Calculated properties

Hf₆InMg (P4/mmm, #123) / r2SCAN / average volume per atom 21.5 Å^3/atom
Cl₁₈Cs₂Nb₆Sn (R3̄, #148) / r2SCAN+rVV10 / average volume per atom 24.7 Å^3/atom
Cu₂Fe₂O₁₃Sr₂Y₄ (C2/c, #15) / r2SCAN+U / average volume per atom 12.8 Å^3/atom
Ce3PS2 (Immm) / r2SCAN / average volume per atom 25.1 Å^3/atom
Sr6Ca3Ir (Cmcm) / r2SCAN / average volume per atom 46.7 Å^3/atom
AlLa₂S₆Sc (P2₁/c, #14) / r2SCAN / average volume per atom 21.7 Å^3/atom
Sr2IrAuC (P4/mmm) / r2SCAN / average volume per atom 23.1 Å^3/atom
AcHO₂ (P2₁, #4) / r2SCAN / average volume per atom 14.7 Å^3/atom
GeIrTe4 (C2/m) / r2SCAN+rVV10 / average volume per atom 25.8 Å^3/atom
Cl₈InPaTl₂ (P2/m, #10) / r2SCAN+rVV10 / average volume per atom 32.6 Å^3/atom
AgF₆MgNa₂ (P2₁/c, #14) / r2SCAN / average volume per atom 12.5 Å^3/atom
Al₂MgNi (Cmcm, #63) / r2SCAN / average volume per atom 15.6 Å^3/atom
Pt₈SrY₃ (P3m1, #156) / r2SCAN / average volume per atom 19.0 Å^3/atom
CaLi₃P₂ (Immm, #71) / r2SCAN / average volume per atom 17.1 Å^3/atom
ZnFeGeO4 (P4122) / r2SCAN+U / average volume per atom 10.6 Å^3/atom
C₄H₁₀Cl₂CuN₂O₄ (C2/c, #15) / r2SCAN+rVV10 / average volume per atom 9.8 Å^3/atom [expt.: volume 10.11 Å³/atom (120 K, diffraction)]
K2GaNp3O12 (P-1) / r2SCAN+U / average volume per atom 17.3 Å^3/atom
RbTl2RhBr6 (P21/c) / r2SCAN+rVV10 / average volume per atom 31.9 Å^3/atom
Ca₂Cu₃GaO₉Sr₂ (Ima2, #46) / r2SCAN / average volume per atom 12.5 Å^3/atom
CaO₁₂Pu₃Rb₂ (P1̄, #2) / r2SCAN+U / average volume per atom 17.1 Å^3/atom
Au₇Pt₅Sr (Imm2, #44) / r2SCAN / average volume per atom 18.3 Å^3/atom
Ga₂Yb (P6/mmm, #191) / r2SCAN / average volume per atom 20.4 Å^3/atom [expt.: Ga2Yb (P63/mmc): volume 20.60 Å³/atom (293 K, diffraction)]
NTc₂ (P6₃/mmc, #194) / r2SCAN / average volume per atom 11.1 Å^3/atom
Na2LiUSe4 (Fmmm) / r2SCAN / average volume per atom 24.2 Å^3/atom
Sr2Pt4InAl3 (P-4m2) / r2SCAN / average volume per atom 20.6 Å^3/atom
Ag₂BiF₆ (C2/m, #12) / r2SCAN / average volume per atom 16.6 Å^3/atom
BaCaO₈S₂ (P3̄m1, #164) / r2SCAN / average volume per atom 15.9 Å^3/atom
Au₂Sr (I4₁/amd, #141) / r2SCAN / average volume per atom 26.4 Å^3/atom [expt.: Au2Sr (Imma): volume 24.15 Å³/atom (diffraction)]
AlAu₅Mg₂ (Pbam, #55) / r2SCAN / average volume per atom 17.0 Å^3/atom
FO₁₂Pb₅V₃ (P6₃/m, #176) / r2SCAN / average volume per atom 15.9 Å^3/atom
Mn₅Nb₆Ru (Immm, #71) / r2SCAN / average volume per atom 14.5 Å^3/atom
CrSbBr6 (C2) / r2SCAN+U+rVV10 / average volume per atom 30.4 Å^3/atom